crystal	space group	case	method	remark	result	observed
AuCuSn$_2$ intermetallic	#44	(010) face, film thickness 16.0 Å	LDA	-	N(E) within ~0.2 eV of E$_F$ 0.513 states/eV per atom	-
Te$_5$Se(100) surface	#5	film thickness 11.7 Å	PBE	-	ionization potential (IP) 5.12 eV	-
MnHgSeTe(11$\bar{2}$0) surface	#156	film thickness 6.6 Å	LDA	not the ground state	ionization potential (IP) 4.94 eV	-
α-GeS	-	sheet, 2 layers thick	PBE0@PBE	-	computed energy gap 2.72 eV	GeS (Pnma): band gap = 1.6 eV (nanostructure, 60 layers, absorption edge)